Simulation summary

DFT-r2SCAN run on Sr3Tl2Pb (Cmmm, No. 65) finished: V/N = 34 Å3/atom
DFT-r2SCAN run on dichromium phosphide (Pnma, No. 62) finished: V/N = 13 Å3/atom; vs experiment: Cr2P (Imm2): volume 12.10 Å³/atom (diffraction)
DFT-r2SCAN run on NaCa5O6 (C2/m, No. 12) finished: V/N = 14 Å3/atom
r²SCAN+U run on Cu3Ti2Ta2O12 (C2/m, No. 12) finished: V/N = 11 Å3/atom
DFT-r2SCAN run on Ca2Pt7ZnP3 (I-4m2, No. 119) finished: V/N = 17 Å3/atom
DFT-r2SCAN run on Na2MgGeSe4 (I-42m, No. 121) finished: V/N = 24 Å3/atom
DFT-r2SCAN run on Fe3NiPd12 (P4/mmm, No. 123) finished: V/N = 14 Å3/atom
r²SCAN+rVV10 run on In6I5Br (C2/m, No. 12) finished: V/N = 38 Å3/atom
DFT-r2SCAN run on ScRhGa5 (P4/mmm, No. 123) finished: V/N = 17 Å3/atom
r²SCAN+rVV10 run on Rb2MgNpS4 (P2/m, No. 10) finished: V/N = 26 Å3/atom
r²SCAN+U run on Li2Mn5(PO4)4 (P-1) finished: V/N = 12 Å3/atom
DFT-r2SCAN run on CoInSn (Fddd, No. 70) finished: V/N = 18 Å3/atom